| formula | symmetry | system | lab value | functional | remark | result |
|---|---|---|---|---|---|---|
| YScInN3 | #10 | - | - | HISS | - | calculated Eg (direct) 2.936 eV |
| Sn2SiC | P3m1 | - | - | PET-OMat-S (machine-learned potential) | - | lowest ω_opt(Γ) (< 0 if imaginary) 54.05 cm⁻¹ |
| K3SH | Pm-3m | - | - | PBEsol | - | calculated band gap Eg 3.10 eV |
| Sn3SiS4Te4 | P1 | - | - | HSE06+D3(BJ) | - | average electron effective mass 0.47 m_0 |
| SrPt2Al9 | #191 | - | - | r2SCAN | - | average volume per atom 19.2 A^3/atom |
| PtSe6Br2 | #2 | - | - | r2SCAN | - | calculated band gap Eg 1.17 eV |
| NaSe | #2 | - | NaSe (Li2O2 type, P63/mmc): density = 3.35 g/cm³ | r2SCAN | - | cell length a 4.797 angstrom; length of lattice vector b 5.060 angstrom; lattice constant c 5.684 angstrom; density 3.040 g/cc; mean distance to the closest neighbouring atom 2.675 angstrom |
| HgZnSeS | #9 | under uniaxial strain of +1.2% in the [010] direction | - | HSE06 | - | average volume per atom 24.4 A^3/atom |
| Rb2AcBiS4 | #10 | - | - | r2SCAN | - | average volume per atom 31.0 A^3/atom |
| Sn2ZrSe6 | #148 | -3.6% biaxial strain in (0001), no Poisson relaxation | - | LDA (VWN) | doubtful: the gap is so narrow that the bands may be crossed or inverted | calculated band gap Eg 0.05 eV |
| Ti6AlGaC2 | Fm-3m | - | - | PBEsol+DMFT | - | calculated band gap Eg 0.00 eV |
| Zr6Ti4AgAu | #139 | - | - | HISS | - | average volume per atom 20.3 A^3/atom |
| SrSc2ZrO6 | #164 | - | - | PET-OMAD-S (machine-learned potential) | - | B0 145 GPa |
| Ta2RhRu | #123 | - | - | PBEsol | - | lowest ω_opt(Γ) (< 0 if imaginary) 65.05 cm⁻¹ |
| TlInF2 | #74 | - | - | r2SCAN+rVV10+SOC | - | average volume per atom 19.5 A^3/atom |
| In3GaSbAs3 | P3m1 | - | - | optB88-vdW | - | E_f -0.17 eV/atom |
| Gd3CuO6 | #2 | - | - | r2SCAN | - | G_Hill 58.97 GPa; Young's modulus E in the Hill approximation 154.9 GPa; maximum atom-resolved spin moment 6.913 μB; Poisson's ratio (Voigt–Reuss–Hill average) 0.313; vL (polycrystal) 5.255 km/s; polycrystalline transverse sound velocity 2.742 km/s |
| GeVAsO6 | P312 | - | - | PBEsol+DMFT | - | calculated band gap Eg 0.00 eV |
| purple plague (AuAl2) | Fm-3m | -1.5% biaxial strain in the (111) plane | - | HSEsol+SOC | - | density of states within about 0.2 eV of the Fermi energy 0.248 states/eV per atom; average Fermi velocity 11.64 10⁵ m/s; elastic strain energy 3.524 meV per atom; mean in-plane stress (negative in compression) -2.671 GPa |
| LuScO2BrCl | #25 | - | - | r2SCAN+D3(BJ) | doubtful | average electron effective mass 2.51 m_0 |
| LaGaOSeS | #11 | - | - | PBEsol | - | G_Hill 37.86 GPa; Young's modulus E in the Hill approximation 98.10 GPa; highest Γ-point phonon frequency of the simulation cell 661.5 cm⁻¹; mixing energy relative to LaGaOS2 and LaGaOSe2 in the Pbcm structure 7.715 meV per atom; Poisson's ratio (Voigt–Reuss–Hill average) 0.296; vL (polycrystal) 4.696 km/s |
| ZnSe | Fm-3m | - | ZnSe (F-43m): volume = 22.76 Å³/atom (diffraction) | PET-OMAD-S (machine-learned potential) | - | average volume per atom 18.3 A^3/atom |
| BaCaIr2Ge6 | #38 | - | - | optB88-vdW | - | density of states within about 0.2 eV of the Fermi energy 0.374 states/eV per atom |
| GeSi5C5Sn | #156 | +1.6% isotropic strain within the (0001) plane | - | r2SCAN | - | cell length a 3.295 angstrom; lattice constant c 16.50 angstrom; density 4.194 g/cc; mean distance to the closest neighbouring atom 1.947 angstrom; distance from carbon to the closest atom in its first coordination shell 1.837 angstrom; longest C–neighbour distance in the first coordination sphere 2.199 angstrom |